optB86b-vdW predicts that ordered In0.25Ga0.75N(010) surface [Cm, no. 8] (6.5 Å slab) has a calculated band gap of 1.22 eV. In experiments on In0.25Ga0.75N (alloy, wurtzite, P63mc), the band gap is 2.71 eV (film, spectroscopic ellipsometry).
PBEsol gives neutral interstitial P (P_i) in AlB3P4 [P-43m, no. 215] (32 atoms per supercell) a largest shift of a host atom of 1.653 Å.